Simulation summary

Crystal	Space group	Case	Theory	Remark	Result	experiment
Ta2O3Cl3	Pmmm, no. 47	gap: G0W0, wavelength: 589, thickness: 500	G₀W₀@r²SCAN	-	theoretical G0W0 band gap to which the spectrum is shifted 2.56 eV; theoretical E_g (G0W0) 2.56 eV	-
ZrGe2O6	P-31m, no. 162	-	DFT-HSE06	-	theoretical direct band gap 5.50 eV	-
InGaO3	R3m	temperature: 300	Boltzmann equation in PET-MAD, on a structure that the potential relaxed and DFT didn't	-	fractional contribution of the wave-like channel to κ_ph at room temperature from the BTE using a machine-learning potential (MLP) 1.09 %; τ_4ph⁻¹/τ_tot⁻¹ for heat-carrying phonons at room temperature (machine-learned potential, Boltzmann equation) 3.0 %; phonon mean free path at which the normalized cumulative κ_L reaches 0.5 (BTE with an MLFF, T = 300 K) 64.2 nm; κ_ph(300 K) along a from Boltzmann transport with a machine-learned force field 21.99 W/(m K); κ_lat along the b axis at room temperature from the phonon Boltzmann equation with a machine-learned potential 21.99 W/(m K); lattice thermal conductivity κ_L in the c direction at room temperature from the phonon BTE with a machine learning interatomic potential 19.92 W/(m K)	-
gallium(II) oxide	Pnnm, no. 58	-	DD-r²SCANH with spin-orbit coupling	-	DD-r2SCANH minimum direct gap minus fundamental gap 0.00 eV	-
tin(II) oxide	Pmn2_1, no. 31	-	G₀W₀@r²SCAN (with r²SCAN's spin-orbit coupling added)	-	minimum vertical band gap from one-shot GW with spin-orbit coupling 3.14 eV; smallest vertical gap minus band gap by single-shot GW including spin-orbit effects 0.75 eV	-
NiIrO4	Cmmm, no. 65	-	r²SCAN+DMFT at 600 K with no U on the anions, paramagnetic, from the conductivity under 0.5 eV	-	DMFT plasma frequency from the optical conductivity below 0.5 eV 2.70 eV	-
Cu2ZnSiTe3S	Cm, no. 8	-	strained cells' levels (r²SCAN, without spin-orbit coupling)	-	deformation potential constant for holes 2.1 eV	-
DyPaNi2B8	Pmc2_1, no. 26	-	DFT-r2SCAN	-	formation energy per atom -0.56 eV per atom	-
15R-ZnS	R3m	-	DFT-HSE06	-	formation energy per atom -0.97 eV per atom	ZnS (F-43m): formation enthalpy = -1.07 eV/atom (298 K, thermochemical tables)
YMnCo4	I-4m2, no. 119	-	phonons alone in PBEsol, with the spins held in order, at 300 K	relaxed again into space group F-43m	phonon-limited electrical resistivity at room temperature 20.85 μΩ-cm; electron mean free path due to electron-phonon scattering at room temperature 17.5 nm	-
K2BaNi3O6	P-1, no. 2	temperature: 300	r²SCAN+U	-	relative weight of four-phonon processes in the scattering of heat-conducting phonons at room temperature (r2SCAN+U Boltzmann transport) 6.1 %; phonon mean free path at 50% cumulative lattice thermal conductivity at room temperature (BTE, r2SCAN+U) 23.3 nm	-
Pb4Al6O12Te	I-43m, no. 217	-	DFT-r2SCAN	-	magnetization M 0.00 μ_B/atom	-
Sr2Pd9Sb3	C2/c, no. 15	-	DFT-r2SCAN	-	magnetization M 0.00 μ_B/atom	-
CsRbCdSnTe4	Fdd2, no. 43	-	r²SCAN+rVV10	-	formation energy per atom -0.77 eV per atom	-
NiAlO2	P2_1/m, no. 11	-	r²SCAN+U	-	atomic volume 9.9 Å³/atom	-
Hf3C	Immm, no. 71	-	rev-vdW-DF2	-	formation energy per atom -0.44 eV per atom	-